Within r2SCAN+D4, a 2D sheet of rhombohedral SbBr$_3$ in R$\bar{3}$ (1 layer) is found to have a CBM depth below vacuum of 3.79 eV.

The (10-10) surface of Ca2NH in P-3m1 (6.0 Å film) was studied in PBEsol, where its CBM depth below vacuum equals 1.60 eV.

monoclinic CuGaSTe in Pm was studied in PBE+D3(BJ), where its theoretical bandgap energy equals 0.00 eV.

Within PBE, ThCr2Si2-type BaRu$_2$As$_2$ in I4/mmm is found to have a unit-cell edge length a of 4.195 angstrom, a c-axis lattice parameter of 12.33 angstrom, a density ρ of 7.489 g cm⁻³, an average distance from each atom to its closest neighbor of 2.648 angstrom and a min. internuclear distance of 2.437 angstrom. Experiment gives it a = 4.152, c = 12.25 Å (ThCr2Si2-type tetragonal, 300 K, powder XRD).